Computed values

1. Ge3Sn2SiN8 in Pm, [100] axis strained uniaxially by +2%: PBEsol first-shell Ge bond distance (max.) 1.873 angstrom, avg. transverse strain εT -0.582 %
2. Ag2Se in I4/mmm, +0.5% biaxial strain in the (001) plane: PET-OMat-S (machine-learned potential) (remark: without LO-TO splitting) highest-frequency Γ mode without LO–TO splitting 75 cm-1
3. Ag3SiP7 in P21/m: PBEsol ΔHf -0.07 eV/atom
4. BaSrHfTiO6 in Pmm2, -1.5% (001) biaxial strain: PET-MAD-S 1.6 (machine-learned potential) strain energy per atom 6.682 meV/atom, average of the two in-plane principal stresses (tension taken as positive) -5.305 GPa
5. KGaSe2 (potassium gallium selenide) in I-42d, +1.6% (001) biaxial strain: PET-MAD-S 1.6 (machine-learned potential) strain energy per atom 2.831 meV/atom, average of the two in-plane principal stresses (tension taken as positive) 0.968 GPa
6. W2Ta2Se7Te in Pm: PBE+D3(BJ) volume per atom 21.1 Å³ per atom
7. MgHfO3 (magnesium hafnium oxide) in I4/mcm: PBEsol electron band mass 0.31 m0
8. AgInAsCl in I212121: PBEsol lowest q = 0 optical phonon frequency ν_opt (minus sign if imaginary) 10.95 cm-1
9. low-temperature Na2Ti3Cl8: revTPSS (remark: doubtful: it includes the strain energy of another functional's geometry) ΔHf -1.62 eV/atom
10. Ag2CuBi intermetallic in P3m1, at 2.5 gigapascals: LDA (remark: doubtful: the k-mesh, or the interpolation on it, may be too coarse) density of states within about 0.2 eV of the Fermi energy 0.344 states/eV per atom, mean magnitude of the group velocity on the Fermi surface 8.623 10⁵ m/s
11. cubic antiperovskite Ca3SbN, [110] axis strained uniaxially by -1%: PBEsol (remark: without LO-TO splitting) highest-frequency Γ mode without LO–TO splitting 327 cm-1
12. CuMnO2 in P-1, -1.2% biaxial strain in the (100) plane: PBEsol cell parameter a 2.861 angstrom, lattice parameter b 3.047 angstrom, unit-cell edge length c 5.797 angstrom, crystallographic density Dx 5.661 g/cm^3, mean nearest-neighbour (NN) spacing 1.836 angstrom, minimum first-shell distance around Cu 1.814 angstrom [lab value: CuMnO2 (P-1): a = 2.88 Å (2 K, neutron powder diffraction, on the paper's own axes); unstrained CuMnO2 (crednerite, C2/m): density 5.3 g/cm³]
13. CuNi intermetallic in P-6m2, at 7.5 gigapascals: PBEsol (remark: doubtful) magnetic moment 0.00 Bohr magnetons per atom
14. AgCu5AlSn intermetallic in R3m: PBE+D3(BJ) volume per atom 14.1 Å³ per atom
15. Ir2NiSi6 (iridium nickel silicide) in Immm: RPBE density of states within about 0.2 eV of the Fermi energy 0.249 states/eV per atom
16. Ta3Mo2CrN6 in C2/m, -0.75% biaxial strain in the (001) plane: PET-OMat-S (machine-learned potential) volume per atom 10.1 Å³ per atom